{"formula": "orthorhombic Pd₂Ga", "sg": "#62", "xc": "r2SCAN meta-GGA", "volume [Å³/atom]": 14.6, "experimental value": "volume 14.54 Å³/atom (diffraction)"}
{"formula": "chalcopyrite MgSnP₂", "xc": "r2SCAN meta-GGA", "volume [Å³/atom]": 25.0}
{"formula": "trigonal NdCu₃S₃", "sg": "#162", "xc": "HSE06 hybrid DFT", "volume [Å³/atom]": 18.6}
{"formula": "orthorhombic strontium scandate", "sg": "#63", "xc": "r2SCAN meta-GGA", "volume [Å³/atom]": 12.6}